Simulation summary

| compound | symmetry | case | theory | remark | result | experimental value |
|---|---|---|---|---|---|---|
| hexagonal La2O3 | P-3m1 | -2.4% uniaxial strain along [0001] | LAK | doubtful | hole effective mass mh* harmonically averaged over directions 1.930 m₀ | - |
| hexagonal close-packed lutecium | - | - | DFT (r2SCAN) | - | DOS near EF (about ±0.2 eV) 1.639 states/eV per atom; average Fermi velocity 3.050 10⁵ m/s; Drude plasma energy ħω_p averaged over directions 4.115 eV; bare in-plane plasma frequency ωp,ab 3.429 eV; c-axis unscreened plasma energy 5.225 eV; ρ × λ (directional average) 10.04 10⁻¹⁶ Ω m² | - |
| trigonal Ti4V2CN | No. 164 | - | DFT (PBEsol) | - | volume per atom 12.7 Å³/atom | - |
| CsICl2 | R-3m | - | DFT (r2SCAN) | - | volume per atom 36.1 Å³/atom | volume 35.27 Å³/atom (diffraction) |
| KNaTe | P4/nmm | - | PET-OMat-S (machine-learned potential) | - | elastic modulus C44 9.16 GPa; Poisson's ratio (Voigt–Reuss–Hill average) 0.260; polycrystalline longitudinal sound velocity 3.129 km/s; transverse elastic wave velocity in the polycrystal 1.781 km/s; Debye temperature ΘD from the average sound velocity 178.8 K | - |
| rhombohedral gallium sesquiselenide (Ga2Se3) | No. 167 | - | DFT (PBEsol) | - | volume per atom 21.3 Å³/atom | Ga2Se3 (Cc): volume 24.56 Å³/atom (diffraction) |
| rhombohedral zinc silicon nitride (ZnSiN2) | No. 160 | biaxial ε∥ = +0.75%, (0001) plane | PBEsol on HSE06 bands with spin–orbit coupling | - | μn (directional avg., T = 300 K) 687.3 cm2/V·s; 300 K electron mobility averaged within the strain plane 810.8 cm2/V·s; μe at 300 K (⊥ strained plane) 440.2 cm2/V·s; directionally averaged hole mobility at 300 K 43.31 cm2/V·s; ⟨μh⟩ in the strained plane (300 K) 59.82 cm2/V·s; p-type carrier mobility at 300 K, perpendicular to the plane of applied strain 10.29 cm2/V·s | - |
| xenotime yttrium(III) phosphate | No. 141 | - | DFT (PBEsol) | - | mass density 4.292 g/cc; average distance from each atom to its closest neighbor 1.673 Å; lattice constant a 6.883 Å; lattice parameter c 6.006 Å; mean distance d_avg of the 8 nearest atoms from the Y site 2.332 Å | density 4.31 g/cm³, a = 6.885, c = 5.982 Å |
| rock-salt zirconium(III) nitride | No. 225 | biaxial ε∥ = -0.75%, (001) plane | DFT (PBEsol) | - | mass density 7.500 g/cc; average distance from each atom to its closest neighbor 2.259 Å; smallest first-neighbour distance of zirconium 2.259 Å; largest Zr–ligand distance in the first coordination shell 2.283 Å; out-of-plane strain normal to (001) 0.296 % | unstrained ZrN (Fm-3m): density 7.32 g/cm³ (theoretical density) |
| AgCuI2 | I4/mcm | - | DFT (PBEsol) | - | volume per atom 25.0 Å³/atom | - |
| trigonal Pt2Al3 | No. 164 | - | DFT (PBEsol) | - | volume per atom 15.9 Å³/atom | - |
| AlB2-type titanium diboride | - | biaxial ε∥ = -3%, (0001) plane | PET-MAD-S 1.6 (machine-learned potential) | - | elastic strain energy 29.52 meV atom⁻¹; direction-averaged in-plane stress σip (positive for tension) -19.29 GPa | - |
| rhombohedral ScInN2 | No. 166 | - | MACE-MPA-0 (machine-learned potential) | without LO-TO splitting | highest phonon wavenumber at q = 0 (without LO–TO splitting) 495 cm-1 | - |
| tetragonal silver mercuric iodide (Ag2HgI4) | No. 111 | - | DFT (PBEsol) | - | theoretical band gap Eg 0.97 eV | Ag2HgI4 (I-4): band gap 2.45 eV (nanostructure, diffuse reflectance) |
| hcp Y | P63/mmc | - | DFT (PBE) | doubtful | average Fermi velocity 2.619 10⁵ m/s | - |
| tetragonal platinous sulfide | - | P = 2.5 GPa | TPSS | - | volume per atom 18.6 Å³/atom | PtS (P42/mmc) at ambient pressure: volume 18.36 Å³/atom (diffraction) |
| InGaN2 | R3m | +1.5% uniaxial strain along [0001] | DFT (PBEsol) | doubtful: the gap is so narrow that the bands may be crossed or inverted | theoretical smallest valence-to-conduction band gap at the same k-point 0.106 eV | In0.5Ga0.5N (alloy, wurtzite, P63mc): band gap 1.75 eV (film, 295 K, optical absorption) |
| cristobalite-type boron orthophosphate | No. 82 | biaxial ε∥ = +1%, (100) plane | PBEsol+D3 | - | volume per atom 10.1 Å³/atom | unstrained BPO4 (I-4): volume 10.38 Å³/atom (diffraction) |
| trigonal MgBe2N2 | No. 164 | +1% strain applied along the [0001] axis | DFT (PBEsol) | - | elastic strain energy 0.804 meV atom⁻¹; σ_uniaxial (tensile > 0) 3.862 GPa | - |
| diamond (carbon) | - | +0.8% strain applied along the [001] axis | MEAM (force field) | - | elastic strain energy 0.447 meV atom⁻¹; σ_uniaxial (tensile > 0) 3.202 GPa | - |
| cubic LaMg3 | No. 225 | - | DFT (r2SCAN) | - | enthalpy of formation -0.15 eV/atom | formation enthalpy -53.6 kJ/mol |
| tetragonal AlBN2 | No. 115 | biaxial ε∥ = +4.5%, (001) plane | PET-MAD-S 1.6 (machine-learned potential) | - | elastic strain energy 46.86 meV atom⁻¹; direction-averaged in-plane stress σip (positive for tension) 19.26 GPa | - |
| trigonal CdHgTe2 | No. 156 | - | PET-OMAD-S (machine-learned potential) | - | enthalpy of formation -0.25 eV/atom | - |
| B1 common salt | - | P = 4 GPa | PET-OMAD-S (machine-learned potential) | without LO-TO splitting | highest phonon wavenumber at q = 0 (without LO–TO splitting) 219 cm-1 | NaCl (Fm-3m): highest zone-centre phonon 164 cm⁻¹ (film, far-infrared transmission) |